Computed values

Q: What does DFT-r2SCAN give for the (11-20) Al₂Ga₂Zn₂Au₃Pd₃ surface (P-3m1)?
A: The work function is 4.76 eV.

Task: estimate the DFT-HSE06 result for KNaTiO₄ (Cc).
Answer: formation energy -2.10 eV/atom

Task: estimate the r2SCAN+rVV10 result for Hg₃Te₂Br₂ (I2₁3).
Answer: bulk modulus 23 GPa

Task: estimate the DFT-r2SCAN result for the (010) surface of monoclinic Ga2S3 (Cc).
Answer: surface energy 0.45 J/m2

Q: What does DFT-r2SCAN give for chromium(III) tantalate (Pbcn)?
A: The computed band gap is 2.28 eV.
As measured, CrTaO4 (alloy, P42/mnm) has a band gap of 2.82 eV (UV-vis diffuse reflectance).

Q: What does RPBE give for the (010) orthorhombic copper diselenide surface (slab: large)?
A: The adsorption energy of H by RPBE is 0.44 eV, the adsorption energy of CO by RPBE is -0.05 eV and the adsorption energy of H less that of CO by RPBE is 0.48 eV.

Task: estimate the DFT-r2SCAN result for Ga₂ZnNi₃ (P-6m2).
Answer: density 7.61 g/cm³, cohesive energy 3.83 eV/atom and states at Fermi level 0.278 per eV per atom

Q: What does DFT-PBEsol give for Bi₃Pt₄Sb₅ (R3)?
A: The density is 11.86 g/cm³ and the states at Fermi level is 0.19 per eV per atom.

Q: What does r2SCAN+rVV10 give for Na5InTe3 (P21/c)?
A: The density is 3.67 g/cm³, the energy above competing phases is 80 meV/atom and the cohesive energy is 2.65 eV/atom.

Task: estimate the DFT-r2SCAN result for the (40-1) surface of La2BC (C2/m).
Answer: work function 2.69 eV

Task: estimate the r2SCAN+rVV10 result for AlBiTe₃ (P2₁/m).
Answer: shear modulus 11 GPa and Young's modulus 28 GPa

Q: What does DFT-r2SCAN give for Zr₄Y₂O₁₁ (Cm)?
A: The shear modulus is 97 GPa and the Young's modulus is 251 GPa.
As measured, (ZrO2)0.8(Y2O3)0.2 (alloy, cubic, Fm-3m) has a Young's modulus of 185 GPa (single crystal, 293 K, static modulus, after annealing).